Computed values

Formula  Symmetry  System  measured  Method  Remark  Result
La2BaO4  Cmcm  -  -  AM05  -  calculated band gap 2.64 eV
HgSnS2  P-3m1  -  -  TASK  -  calculated band gap 0.65 eV
TaAgCs2Se4  Fddd  -  -  PBEsol  -  static dielectric constant 7.5
Mg2SiGeN4  Pc  -  -  PBEsol  -  bulk modulus 166 GPa
BiS2 (bismuth disulfide)  C2/c  -  -  PET-OMat-S (machine-learned potential)  -  volume 25.8 Å³ per atom
IrCoNbSi2  I-4m2  -  -  HSE06  -  shear modulus (Hill average) 108.7 GPa; Young's modulus (Hill average) 282.9 GPa; elastic constant C11 376.1 GPa; elastic constant C12 163.8 GPa; elastic constant C13 157.1 GPa; elastic constant C33 428.8 GPa
ScGe2 (scandium digermanide)  Cmcm  +1.2% uniaxial strain along [001]  -  r2SCAN  -  density of states within about 0.2 eV of the Fermi level 0.377 states/eV per atom; energy relative to the unstrained cell 1.262 meV/atom; uniaxial stress, positive in tension 1.816 GPa
Sn2OFBr  Cmme  +5.4% shear strain between [010] and [001]  -  r2SCAN+D3(BJ)-ATM  -  static dielectric constant 39.9
In2Ti3Hf3  C222  -  -  HISS  -  bulk modulus 117 GPa
Ga3PSb2  I-4m2  -  -  PBEsol  -  volume 25.5 Å³ per atom
YBaF5  P4/mmm  -0.75% biaxial strain in the (001) plane  -  r2SCAN+D3(BJ)  without LO-TO splitting  highest zone-center phonon 441 cm⁻¹
Rb2CsI3  P-3m1  -  -  PBEsol  -  formation energy -1.66 eV per atom
wurtzite zinc telluride  P63mc  -0.75% uniaxial strain along [11-20]  unstrained ZnTe (P63mc): volume = 27.59 Å³/atom (diffraction)  LDA  -  volume 26.6 Å³ per atom
AlAu5  P-62m  -  -  HSE12s  -  calculated band gap 0.00 eV
HgCN2 (mercury(II) cyanamide)  P21/c  -3% biaxial strain in the (010) plane  -  HSE06  -  calculated band gap 3.05 eV
Al7Ag  Fmmm  -  -  r2SCAN+SOC  -  density of states within about 0.2 eV of the Fermi level 0.327 states/eV per atom
Al2PtSr  R3m  -  -  BEEF-vdW  -  volume 23.9 Å³ per atom
CsCl-type TlLa  Pm-3m  -  volume = 30.49 Å³/atom (diffraction)  r2SCAN  -  volume 31.4 Å³ per atom
Zn4SSe3  I-42m  +1% uniaxial strain along [001]  -  r2SCAN  -  static dielectric constant 9.3
Zn2NiRu  P4/mmm  -  -  PBEsol  -  volume 12.3 Å³ per atom
Sr2OIBr  Ima2  +0.75% biaxial strain in the (100) plane  -  PBEsol  -  volume 29.1 Å³ per atom
Cu2SrO2  I41/amd  +2% uniaxial strain along [001], other dimensions held  -  r2SCAN  -  lowest optical phonon at the zone centre (negative if imaginary) 58.79 cm⁻¹; mean electronic relative permittivity 5.463; long-wavelength refractive index (mean over directions) 2.337; birefringence (extraordinary less ordinary index) -0.081
SnCd4SiO8  P2/m  -  -  LDA  doubtful: it includes the strain energy of another functional's geometry  formation energy -1.81 eV per atom
La2PtTe  R-3m  -  -  BEEF-vdW  -  volume 31.9 Å³ per atom
CuAg  P-6m2  -  -  BEEF-vdW  -  volume 15.7 Å³ per atom
Cs2PoBrCl5  I4mm  -  -  PBEsol  -  longitudinal speed of sound in a polycrystal 2.124 km/s; transverse speed of sound in a polycrystal 1.203 km/s; elastic Debye temperature 123.9 K
RhTiHf2  P4/mmm  on the lattice of Hf2MnRh  -  PET-OMat-S (machine-learned potential)  -  lowest optical phonon at the zone centre (negative if imaginary) 101.7 cm⁻¹
Mn2FeOsSi8  I4/mmm  -  -  optB86b-vdW+SOC  doubtful: it includes the strain energy of another functional's geometry  energy of mixing from MnFeSi4 and MnOsSi4 in the P4/mmm structure 7.589 meV/atom
YRu  Pm-3m  -  -  HSE06  -  bulk modulus 120 GPa
Nb2Se  P4/nmm  -  -  HSE06+D3(BJ)  -  density of states within about 0.2 eV of the Fermi level 0.421 states/eV per atom
Nb5Hf  Cmmm  at 7.5 GPa  -  vdW-DF-cx  -  calculated band gap 0.00 eV
RuPt2  P-3m1  -  -  r2SCAN  -  elastic Debye temperature 334.7 K